Calculated properties

Crystal	Space group	System	Functional	Remark	Result	observed
Pb4HfZrTi2O12	I4mm, tetragonal	-	DFT-PBE	doubtful	electron effective mass 0.92 electron masses	-
PdNiGe2(010)	Pmc2_1, orthorhombic	12.0 Å thin film	optB88-vdW	-	density of states within about 0.2 eV of the Fermi level 0.466 states/eV per atom	-
Pb2SnS2Se(11-20)	P3m1, trigonal	4.3 Å thin film	HSEsol	-	electron affinity 3.1 eV	-
Cu2HfP2(0001)	P-3m1, trigonal	18.3 Å thin film	SevenNet-0 (machine-learned potential)	-	surface energy 0.5 J/m²	-
MoSi2C3(010)	Imm2, orthorhombic	14.4 Å thin film	DFT-PBEsol	-	mean distance to the nearest neighbour 1.864 Å; distance between the film's outermost nuclei 12.89 Å; shortest distance between two atoms 1.772 Å	-
xenotime YPO4	I41/amd	neutral Y vacancy, 36-atom cell	DFT-r2SCAN	-	mean outward shift of the defect site's first shell of neighbours 0.080 Å; largest shift of a host atom 0.106 Å	-
MnNi2Si	Fm-3m, cubic	-	DFT-PBEsol	-	density of states within about 0.4 eV of the Fermi level 0.660 states/eV per atom; spin polarisation near the Fermi level -24.26 %; largest spin moment on one atom 3.197 μB	-
Si5C4Ge	Cm	neutral Ge-on-C antisite (site 3 of 4), 30-atom cell	DFT-PBEsol	doubtful	density of states within about 0.4 eV of the Fermi level 0.099 states/eV per atom	-
ST12 germanium	-	-	PET-OMAD-S (machine-learned potential)	-	volume 20 Å³ per atom	volume 20.45 Å³/atom (diffraction)
3C-carborundum	-	neutral Si-site vacancy (V_Si), 54-atom cell, Si-rich growth conditions	DFT-r2SCAN	doubtful: it includes the strain energy of another functional's geometry	formation energy 7.8 eV	-
RuCo5Ni	Cm	-	DFT-PBE	-	formation energy 0.1 eV per atom	-
Ga2AlAs3(100)	Imm2, orthorhombic	4.1 Å thin film	HSE06@PBE	-	calculated smallest direct gap 2.522 eV	-
B2 TiRu	-	neutral Ti-site vacancy (V_Ti), 32-atom cell, Ti-rich growth conditions	DFT (LDA)	doubtful: it includes the strain energy of another functional's geometry	formation energy 4.6 eV	-
h-TiAl2(100)	-	7.8 Å thin film	PET-OMAD-S (machine-learned potential)	-	surface energy 1.8 J/m²	-
rutile iridium(IV) oxide(100)	-	11.2 Å thin film	DFT-PBEsol	-	surface energy 2.3 J/m²	-
Hf2TiSe6	C2/m, monoclinic	2D form, 1 monolayer	DFT-r2SCAN	-	electron affinity 5.3 eV	-
β-trisilicon tetranitride	-	C incorporated on the N sublattice (C_N) (site 2 of 2), with 12.5% carbon	HSE06@PBE	-	calculated widest gap near the Fermi level 2.652 eV; calculated gap between filled and empty levels 1.448 eV; net spin moment of the cell 0.993 μB; largest spin moment on one atom 0.223 μB	undoped Si3N4 (amorphous): band gap 5.0 eV (approximate value)
PtCuAl4(11-20)	R-3m, rhombohedral	4.1 Å thin film	r2SCAN+SOC	-	density of states within about 0.2 eV of the Fermi level 0.535 states/eV per atom	-
Ag2CuSn	P2_1/m, monoclinic	biaxially strained by -1.2% in the ordered crystal's own (001) plane	DFT-PBEsol	-	density of states within about 0.4 eV of the Fermi level 0.262 states/eV per atom	-
ZrTiN2(110)	P4/mmm, tetragonal	4.4 Å thin film	DFT (LDA)	-	density of states within about 0.2 eV of the Fermi level 0.518 states/eV per atom	-
InGaB6Sb8	Amm2, orthorhombic	-	PET-OMat-S (machine-learned potential)	-	formation energy 0.4 eV per atom	-
CoNiGeSi	P2_1/m, monoclinic	-	DFT-PBEsol	-	density of states within about 0.2 eV of the Fermi level 0.400 states/eV per atom	-
NaCrS2	P-3m1	(11-20) surface, 5.3 Å film	DFT (LDA)	-	largest spin moment on one atom 2.728 μB	-
gold dioxide(001)	I4_1/amd, tetragonal	9.5 Å thin film	DFT-r2SCAN	-	density of states within about 0.2 eV of the Fermi level 0.804 states/eV per atom	-